Simulation summary

With PBE+D3(BJ), we obtain for Zn2SeS (space group P-4m2) (-1% biaxial strain in the (001) plane) a calculated energy gap of 1.65 eV.

Calculations on tetragonal ordered In₀.₅Al₀.₅HfO₃ (space group P4/mmm, No. 123) with r2SCAN yield an E_form of -2.46 eV per atom.

Calculations on KMgNiO6I (space group P312) with HSEsol yield a net magnetization of 0.20 Bohr magnetons per atom.

Calculations on Sr2PbTiO6 (space group P4/mmm) with SevenNet-l3i5 (machine-learned potential) yield a G_Hill of 74.39 GPa, a modulus of elasticity (Hill average) of 186.9 GPa, an elastic constant C11 of 245.1 GPa, an elastic constant C12 of 71.40 GPa, an elastic constant C13 of 66.84 GPa and an elastic constant C33 of 247.7 GPa.

Calculations on orthorhombic La₂BiSb₃ (space group Aem2, No. 39) (under biaxial strain of -2% in the (001) plane) with LDA (remark: doubtful) yield a density of states within about 0.4 eV of the Fermi energy of 0.416 states/eV per atom.

With PBE, we obtain for AlCu (space group P-6m2) (+1% uniaxial strain along [1-100]) a mean lateral strain ε_lat of -0.329 %.

Calculations on rhombohedral FePt₂Ni₄ (space group R3̄m, No. 166) with PBE yield an a-axis length of 2.653 angstrom, a unit-cell edge length c of 43.94 angstrom, a density ρ of 12.66 g/cc, a mean nearest-neighbour (NN) spacing of 2.550 angstrom, a shortest Pt–X distance (X in the first shell) of 2.653 angstrom and a maximum distance from Pt to its first-shell neighbors of 2.690 angstrom.

Calculations on RuCoNiSi6 (space group P3m1) (-1% uniaxial strain along [11-20]) with PET-OMat-S (machine-learned potential) yield an energy relative to the unstrained structure of 0.395 meV per atom and a uniaxial stress (tension positive) of -0.893 GPa.

With r2SCAN, we obtain for In3P2As (space group Cm) (Cm order with 39% unlike pairs) an average volume per atom of 26.6 Å3/atom.

With WC, we obtain for rhombohedral HfSi₄C₅ (space group R3m, No. 160) (remark: doubtful: it includes the strain energy of another functional's geometry) an E_form of -0.15 eV per atom.

With rev-vdW-DF2, we obtain for a nanosheet of Sb₂Se₂Te (under an in-plane biaxial strain of +3%) a lowest ω_opt(Γ) (< 0 if imaginary) of 43.37 cm^-1.

As measured, unstrained MoPt2Si3 (Pmc21) has a volume of 14.57 Å³/atom (293 K, diffraction). Calculations on orthorhombic MoPt₂Si₃ (space group Pmc2₁, No. 26) ([100] axis strained uniaxially by +2%) with PET-OMat-S (machine-learned potential) yield an average volume per atom of 15.1 Å3/atom.

With GW (G0W0 from PBE), we obtain for hexagonal Li₃As (space group P6₃/mmc, No. 194) a calculated smallest direct gap of 2.708 eV.

Calculations on tetragonal ordered SrHf₀.₅Ti₀.₅O₃ (space group I4/m, No. 87) with SevenNet-l3i5 (machine-learned potential) yield an average volume per atom of 13.1 Å3/atom.

With r2SCAN, we obtain for monoclinic ordered Ge₀.₅Si₄.₅C (space group Cm, No. 8) (under biaxial strain of +1.5% in the (010) plane) an average volume per atom of 16.9 Å3/atom.

Calculations on monoclinic SiS₂ (space group C2, No. 5) with PBE yield an electron effective mass of 0.60 m_0.